First-principles data

Crystal & Space group & Case & measured & Theory & Result \\
\hline
chromium iron phosphide Cr$_{2}$FeP$_{3}$ & Pnma & double counting: fixed, bands: pbesol, kelvin: 600 & - & PBEsol+DMFT at 600 K with a fixed double counting, paramagnetic & DMFT gap in the paramagnetic phase 0.0 eV; DMFT mass enhancement 1/Z 1.52; γ$_{DMFT}$ per f.u. 17.5 mJ/(mol K²); largest dynamically screened local magnetic moment along a single axis in the paramagnetic phase (DMFT) 0.47 Bohr magnetons; largest equal-time local moment along one axis in DMFT 1.98 Bohr magnetons \\
Mn2TaSi & Fm-3m & double counting: fixed, bands: r2scan, kelvin: 600 & - & r²SCAN+DMFT at 600 K with a fixed double counting, paramagnetic & DMFT gap in the paramagnetic phase 0.0 eV; DMFT mass enhancement 1/Z 1.40; γ$_{DMFT}$ per f.u. 13.5 mJ/(mol K²); largest dynamically screened local magnetic moment along a single axis in the paramagnetic phase (DMFT) 0.33 Bohr magnetons; largest equal-time local moment along one axis in DMFT 1.78 Bohr magnetons \\
calcium cobalt phosphide CaCo$_{2}$P$_{2}$ & P-3m1 & - & - & PBEsol+DMFT at 600 K with a fixed double counting, paramagnetic & DMFT gap in the paramagnetic phase 0.0 eV; DMFT mass enhancement 1/Z 1.32; γ$_{DMFT}$ per f.u. 11.4 mJ/(mol K²); largest equal-time local moment along one axis in DMFT 1.40 Bohr magnetons; largest dynamically screened local magnetic moment along a single axis in the paramagnetic phase (DMFT) 0.17 Bohr magnetons \\
CrTi2N3 & Immm & double counting: fixed, bands: r2scan, kelvin: 600 & - & r²SCAN+DMFT at 600 K with a fixed double counting, paramagnetic & DMFT gap in the paramagnetic phase 0.0 eV; largest dynamically screened local magnetic moment along a single axis in the paramagnetic phase (DMFT) 1.50 Bohr magnetons; largest equal-time local moment along one axis in DMFT 2.17 Bohr magnetons \\
Heusler InFeCo$_{2}$ & - & double counting: fixed, bands: r2scan, kelvin: 600 & - & r²SCAN+DMFT at 600 K with a fixed double counting, paramagnetic & DMFT gap in the paramagnetic phase 0.0 eV; largest dynamically screened local magnetic moment along a single axis in the paramagnetic phase (DMFT) 2.68 Bohr magnetons; largest equal-time local moment along one axis in DMFT 2.87 Bohr magnetons \\
intermetallic TiNi$_{3}$ & R-3m & - & - & PBEsol+DMFT at 600 K with a fixed double counting, paramagnetic & DMFT gap in the paramagnetic phase 0.0 eV; DMFT mass enhancement 1/Z 1.29; γ$_{DMFT}$ per f.u. 3.8 mJ/(mol K²); largest equal-time local moment along one axis in DMFT 1.61 Bohr magnetons; largest dynamically screened local magnetic moment along a single axis in the paramagnetic phase (DMFT) 0.05 Bohr magnetons \\
titanium silicide Ti$_{7}$Si & Im-3m & double counting: fixed, bands: pbesol, kelvin: 600 & - & PBEsol+DMFT at 600 K with a fixed double counting, paramagnetic & DMFT gap in the paramagnetic phase 0.0 eV; DMFT mass enhancement 1/Z 1.33; γ$_{DMFT}$ per f.u. 44.2 mJ/(mol K²); largest dynamically screened local magnetic moment along a single axis in the paramagnetic phase (DMFT) 0.38 Bohr magnetons; largest equal-time local moment along one axis in DMFT 1.70 Bohr magnetons \\
zirconium manganese silicide Zr$_{2}$Mn$_{3}$Si & P6$_{3}$/mmc & double counting: fixed, bands: r2scan, kelvin: 600 & - & r²SCAN+DMFT at 600 K with a fixed double counting, paramagnetic & DMFT gap in the paramagnetic phase 0.0 eV; DMFT mass enhancement 1/Z 1.50; γ$_{DMFT}$ per f.u. 19.4 mJ/(mol K²); largest dynamically screened local magnetic moment along a single axis in the paramagnetic phase (DMFT) 0.51 Bohr magnetons; largest equal-time local moment along one axis in DMFT 2.02 Bohr magnetons \\
intermetallic Fe$_{2}$CoBe$_{7}$Al$_{2}$ & R-3m & double counting: fixed, bands: r2scan, kelvin: 600 & - & r²SCAN+DMFT at 600 K with a fixed double counting, paramagnetic & DMFT gap in the paramagnetic phase 0.0 eV; largest dynamically screened local magnetic moment along a single axis in the paramagnetic phase (DMFT) 0.68 Bohr magnetons; largest equal-time local moment along one axis in DMFT 1.81 Bohr magnetons \\
intermetallic Y$_{2}$Fe$_{2}$Pd & I4/mmm & double counting: fixed, bands: r2scan, kelvin: 600 & - & r²SCAN+DMFT at 600 K with a fixed double counting, paramagnetic & DMFT gap in the paramagnetic phase 0.0 eV; largest dynamically screened local magnetic moment along a single axis in the paramagnetic phase (DMFT) 1.77 Bohr magnetons; largest equal-time local moment along one axis in DMFT 2.33 Bohr magnetons \\
chromium aluminum carbide CrAl$_{15}$C$_{12}$ & R3m & double counting: fixed, bands: r2scan, kelvin: 600 & - & r²SCAN+DMFT at 600 K with a fixed double counting, paramagnetic & DMFT gap in the paramagnetic phase 0.0 eV; largest dynamically screened local magnetic moment along a single axis in the paramagnetic phase (DMFT) 2.29 Bohr magnetons; largest equal-time local moment along one axis in DMFT 2.72 Bohr magnetons \\
potassium nickel oxide KNi$_{2}$O$_{4}$ & P2$_{1}$/m & u: 13.0, double counting: following, kelvin: 600 & - & PBEsol+DMFT at 600 K with U = 13 eV, paramagnetic & DMFT gap in the paramagnetic phase 0.0 eV; DMFT mass enhancement 1/Z 3.40; γ$_{DMFT}$ per f.u. 39.7 mJ/(mol K²); largest dynamically screened local magnetic moment along a single axis in the paramagnetic phase (DMFT) 1.00 Bohr magnetons; largest equal-time local moment along one axis in DMFT 1.43 Bohr magnetons \\
titanium manganese carbide TiMn$_{2}$C & I4/mmm & double counting: fixed, bands: r2scan, kelvin: 600 & - & r²SCAN+DMFT at 600 K with a fixed double counting, paramagnetic & DMFT gap in the paramagnetic phase 0.0 eV; largest equal-time local moment along one axis in DMFT 2.27 Bohr magnetons \\
zirconium niobium manganese silicide ZrNbMn$_{3}$Si & P-3m1 & double counting: fixed, bands: r2scan, kelvin: 600 & - & r²SCAN+DMFT at 600 K with a fixed double counting, paramagnetic & DMFT gap in the paramagnetic phase 0.0 eV; largest dynamically screened local magnetic moment along a single axis in the paramagnetic phase (DMFT) 0.93 Bohr magnetons; largest equal-time local moment along one axis in DMFT 2.20 Bohr magnetons \\
Mg2HfRh3 & P-3m1 & - & - & r²SCAN+DMFT at 600 K with a fixed double counting, paramagnetic & DMFT gap in the paramagnetic phase 0.0 eV; DMFT mass enhancement 1/Z 1.05; γ$_{DMFT}$ per f.u. 2.8 mJ/(mol K²); largest equal-time local moment along one axis in DMFT 1.09 Bohr magnetons; largest dynamically screened local magnetic moment along a single axis in the paramagnetic phase (DMFT) 0.04 Bohr magnetons \\
calcium manganese nitride CaMnN$_{2}$ & Fdd2 & double counting: following, bands: pbesol, kelvin: 600 & - & PBEsol+DMFT at 600 K, paramagnetic & DMFT gap in the paramagnetic phase 0.0 eV; long-time local moment from DMFT 2.69 Bohr magnetons; instantaneous on-site magnetic moment m$_{inst}$ (DMFT) 3.05 Bohr magnetons \\
Heusler Co2MnGa & Fm-3m & double counting: fixed, bands: pbesol, kelvin: 600 & Co2MnGa (Fm-3m): band gap 0 eV (a metal, no gap) & PBEsol+DMFT at 600 K with a fixed double counting, paramagnetic & DMFT gap in the paramagnetic phase 0.0 eV; long-time local moment from DMFT 3.29 Bohr magnetons; instantaneous on-site magnetic moment m$_{inst}$ (DMFT) 3.5 Bohr magnetons \\
Co4Ni & I4/m & double counting: fixed, bands: pbesol, kelvin: 600 & - & PBEsol+DMFT at 600 K with a fixed double counting, paramagnetic & DMFT gap in the paramagnetic phase 0.0 eV; DMFT mass enhancement 1/Z 2.24; γ$_{DMFT}$ per f.u. 72.1 mJ/(mol K²); largest dynamically screened local magnetic moment along a single axis in the paramagnetic phase (DMFT) 0.82 Bohr magnetons; largest equal-time local moment along one axis in DMFT 1.63 Bohr magnetons \\
MoZn5 & Cmmm & - & - & r²SCAN+DMFT at 600 K with a fixed double counting, paramagnetic & DMFT gap in the paramagnetic phase 0.0 eV; DMFT mass enhancement 1/Z 1.10; γ$_{DMFT}$ per f.u. 5.7 mJ/(mol K²); largest equal-time local moment along one axis in DMFT 1.64 Bohr magnetons; largest dynamically screened local magnetic moment along a single axis in the paramagnetic phase (DMFT) 0.10 Bohr magnetons \\
intermetallic Ti$_{6}$Fe$_{7}$Zn$_{5}$ & P-3m1 & double counting: fixed, bands: r2scan, kelvin: 600 & - & r²SCAN+DMFT at 600 K with a fixed double counting, paramagnetic & DMFT gap in the paramagnetic phase 0.0 eV; largest dynamically screened local magnetic moment along a single axis in the paramagnetic phase (DMFT) 0.71 Bohr magnetons; largest equal-time local moment along one axis in DMFT 1.92 Bohr magnetons \\
tungsten manganese boride W$_{2}$MnB$_{4}$ & Immm & double counting: fixed, bands: r2scan, kelvin: 600 & - & r²SCAN+DMFT at 600 K with a fixed double counting, paramagnetic & DMFT gap in the paramagnetic phase 0.0 eV; long-time local moment from DMFT 1.54 Bohr magnetons; instantaneous on-site magnetic moment m$_{inst}$ (DMFT) 2.4 Bohr magnetons \\
magnesium cobalt oxide MgCoO$_{3}$ & P-1 & u: 11.0, double counting: following, bands: pbesol, kelvin: 600 & - & PBEsol+DMFT at 600 K with U = 11 eV, paramagnetic & DMFT gap in the paramagnetic phase 0.0 eV; largest dynamically screened local magnetic moment along a single axis in the paramagnetic phase (DMFT) 1.01 Bohr magnetons; largest equal-time local moment along one axis in DMFT 1.57 Bohr magnetons \\
chromium niobium selenide CrNb$_{4}$Se$_{8}$ & P6$_{3}$/mmc & double counting: fixed, kelvin: 600 & - & r²SCAN+DMFT at 600 K with a fixed double counting, paramagnetic & DMFT gap in the paramagnetic phase 0.0 eV; largest dynamically screened local magnetic moment along a single axis in the paramagnetic phase (DMFT) 3.05 Bohr magnetons; largest equal-time local moment along one axis in DMFT 3.32 Bohr magnetons \\
intermetallic FeRhIn$_{6}$ & Pmn2$_{1}$ & double counting: fixed, bands: r2scan, kelvin: 600 & - & r²SCAN+DMFT at 600 K with a fixed double counting, paramagnetic & DMFT gap in the paramagnetic phase 0.0 eV; largest dynamically screened local magnetic moment along a single axis in the paramagnetic phase (DMFT) 0.78 Bohr magnetons; largest equal-time local moment along one axis in DMFT 1.88 Bohr magnetons \\
intermetallic NiPd$_{2}$Au$_{2}$ & C2/m & double counting: fixed, bands: r2scan, kelvin: 600 & - & r²SCAN+DMFT at 600 K with a fixed double counting, paramagnetic & DMFT gap in the paramagnetic phase 0.0 eV; largest dynamically screened local magnetic moment along a single axis in the paramagnetic phase (DMFT) 0.70 Bohr magnetons; largest equal-time local moment along one axis in DMFT 1.03 Bohr magnetons \\
nickel molybdenum sulfide NiMo$_{6}$S$_{8}$ & P-1 & double counting: fixed, bands: pbesol, kelvin: 600 & - & PBEsol+DMFT at 600 K with a fixed double counting, paramagnetic & DMFT gap in the paramagnetic phase 0.0 eV; largest dynamically screened local magnetic moment along a single axis in the paramagnetic phase (DMFT) 1.00 Bohr magnetons; largest equal-time local moment along one axis in DMFT 1.73 Bohr magnetons \\
VNb$_{16}$TiCr$_{2}$O$_{14}$ & P4/mmm & j: 0.74, double counting: following, bands: pbesol, kelvin: 600 & - & PBEsol+DMFT at 600 K with J = 0.74 eV, paramagnetic & DMFT gap in the paramagnetic phase 0.0 eV; DMFT mass enhancement 1/Z 1.54; γ$_{DMFT}$ per f.u. 100.6 mJ/(mol K²); largest dynamically screened local magnetic moment along a single axis in the paramagnetic phase (DMFT) 1.40 Bohr magnetons; largest equal-time local moment along one axis in DMFT 2.53 Bohr magnetons \\
cobalt aluminum silicide Co$_{2}$AlSi$_{2}$ & P-3m1 & double counting: fixed, bands: r2scan, kelvin: 600 & - & r²SCAN+DMFT at 600 K with a fixed double counting, paramagnetic & DMFT gap in the paramagnetic phase 0.0 eV; DMFT mass enhancement 1/Z 1.18; γ$_{DMFT}$ per f.u. 3.5 mJ/(mol K²); largest dynamically screened local magnetic moment along a single axis in the paramagnetic phase (DMFT) 0.05 Bohr magnetons; largest equal-time local moment along one axis in DMFT 1.25 Bohr magnetons \\
LaFe5P3 & Cmcm & double counting: fixed, bands: r2scan, kelvin: 600 & - & r²SCAN+DMFT at 600 K with a fixed double counting, paramagnetic & DMFT gap in the paramagnetic phase 0.0 eV; largest equal-time local moment along one axis in DMFT 1.96 Bohr magnetons \\
Mn2VSi & Fm-3m & double counting: fixed, bands: r2scan, kelvin: 600 & - & r²SCAN+DMFT at 600 K with a fixed double counting, paramagnetic & DMFT gap in the paramagnetic phase 0.0 eV; DMFT mass enhancement 1/Z 1.38; γ$_{DMFT}$ per f.u. 9.6 mJ/(mol K²); largest dynamically screened local magnetic moment along a single axis in the paramagnetic phase (DMFT) 0.27 Bohr magnetons; largest equal-time local moment along one axis in DMFT 1.82 Bohr magnetons \\
lanthanum nickel germanide LaNiGe$_{3}$ & I4mm & - & - & PBEsol+DMFT at 600 K with a fixed double counting, paramagnetic & DMFT gap in the paramagnetic phase 0.0 eV; DMFT mass enhancement 1/Z 1.05; γ$_{DMFT}$ per f.u. 2.8 mJ/(mol K²); largest equal-time local moment along one axis in DMFT 0.98 Bohr magnetons; largest dynamically screened local magnetic moment along a single axis in the paramagnetic phase (DMFT) 0.02 Bohr magnetons \\
intermetallic Mn$_{2}$TiAl & Fm-3m & double counting: fixed, bands: pbesol, kelvin: 600 & - & PBEsol+DMFT at 600 K with a fixed double counting, paramagnetic & DMFT gap in the paramagnetic phase 0.0 eV; DMFT mass enhancement 1/Z 3.20; γ$_{DMFT}$ per f.u. 53.7 mJ/(mol K²); largest dynamically screened local magnetic moment along a single axis in the paramagnetic phase (DMFT) 1.60 Bohr magnetons; largest equal-time local moment along one axis in DMFT 2.48 Bohr magnetons \\